First-principles data

DFT (PBEsol) predicts that Ni2In3 (P-3m1) has a volume of 17.2 Å³/atom. In experiments on it, the volume is 17.65 Å³/atom (diffraction).

PBE+D3(BJ) gives ZrPt3Se8 (C2/m, no. 12) ([001] axis strained uniaxially by +3%) a volume of 21.4 Å³/atom.

DFT (PBEsol) predicts that LaYTa2O8 (C2, no. 5) (under biaxial strain of -1.6% in the (100) plane) has a volume of 12.6 Å³/atom.

DFT (PBEsol) gives Co2NBr (P-4m2, no. 115) a volume of 13.6 Å³/atom.

PBE+D3(BJ) gives W2Mo2Se7Te (P3m1, no. 156) a volume of 20.3 Å³/atom.

DFT (r2SCAN) predicts that delta-AuSn ([11-20] axis strained uniaxially by -1%) has a volume of 23.0 Å³/atom. In experiments on unstrained AuSn (P63/mmc), the volume is 22.35 Å³/atom (diffraction).

SevenNet-0 (machine-learned potential) gives Ni4MnGe3 (I4/mmm, no. 139) a volume of 12.4 Å³/atom.

DFT (LDA) predicts that aluminium phosphide (P63/mmc, no. 194) (under a pressure of 2 GPa, starting symmetry P63/mmc) has a volume of 21.1 Å³/atom.